Simulation summary

Calculations on ZrW5N6 [P-31m] (-0.5% uniaxial strain along [1-100]) with r2SCAN yield a calculated energy band gap of 0.00 eV.

With RPBE, we obtain for PtPdNi4 [R-3m] a DOS within ~0.2 eV of E_F of 1.707 states/eV per atom, a spin polarization near the Fermi level of -37.55 % and a maximum atom-resolved spin moment of 0.536 Bohr magnetons.

Calculations on gamma-gallium(II) selenide (-2% biaxial strain in the (0001) plane) with PBE+D3(BJ) (remark: without LO-TO splitting) yield a highest optical phonon frequency at Γ of 310 1/cm. Experiment gives unstrained GaSe (γ, R3m) a highest zone-centre phonon of 307.4 cm⁻¹ (single crystal, 298 K, A1 mode, Raman scattering).

Calculations on Nb2TeSe [P3m1] with rVV10 yield a volume of 21.9 Å³ per atom.

Calculations on TiPd2Zn [P4/mmm] with r2SCAN (remark: doubtful: the k-mesh, or the interpolation on it, may be too coarse) yield a DOS within ~0.2 eV of E_F of 0.772 states/eV per atom and a ⟨v_F⟩ of 3.153 10⁵ m/s.

With PBE+D4, we obtain for cubic LAO a volume of 10.8 Å³ per atom. In the lab, LaAlO3 (Pm-3m) shows a volume of 11.08 Å³/atom (diffraction).

Calculations on Pr3Ni2Ga2 [Pbcm] with PBE (remark: 4f levels left out) yield a calculated E_g sampled on the k-grid (possibly larger than the full-zone gap, set to 0 when less than 0.1 eV) of 0.00 eV.

With rev-vdW-DF2, we obtain for Sn4SSe3 [Pm] a Sn-site bond length averaged over the 3 nearest neighbours of 2.780 angstrom.

With GFN1-xTB (tight binding), we obtain for W2Mo2SeS7 [Cm] (+3% biaxial strain in the (100) plane) a volume of 18.4 Å³ per atom.

With PBEsol, we obtain for cubic perovskite SrNbO3 (+2.4% uniaxial strain along [111], other dimensions held) a ⟨d_NN⟩ of 2.189 angstrom, a minimum first-shell distance around O of 2.025 angstrom and a maximum first-shell bond length around oxygen of 2.025 angstrom.

With r²SCAN+rVV10, we obtain for YbMg2Bi2 [P-3m1] (+2.4% biaxial strain in the (0001) plane) (remark: 4f levels left out) a calculated energy band gap of 0.59 eV. Experimentally, unstrained YbMg2Bi2 (P-3m1) has a band gap of 0.3 eV (powder, thermal gap from Arrhenius fit of intrinsic resistivity).

Calculations on HfNiSi4 [Amm2] (at 4 GPa) with MS2 yield a volume of 13.7 Å³ per atom.

Calculations on cubic perovskite AgMgF3 with HSE06 yield a calculated energy band gap of 4.09 eV.

With PET-OMat-S (machine-learned potential), we obtain for Sr2VTaO6 [P4/mmm] a Hill shear modulus of 77.48 GPa, a VRH Young's modulus of 198.9 GPa, a stiffness matrix element C11 of 259.8 GPa, a stiffness matrix element C12 of 106.0 GPa, a stiffness matrix element C13 of 80.71 GPa and a stiffness matrix element C33 of 327.0 GPa.

Calculations on ZrSnS4 [P2/m] (at 2 GPa) with PBE+D3(BJ) yield a maximum first-shell bond length around zirconium of 2.589 angstrom and a volume change of -4.890 %.

Calculations on LaY5Al2O12 [Cm] with PBE yield a calculated energy band gap of 4.45 eV.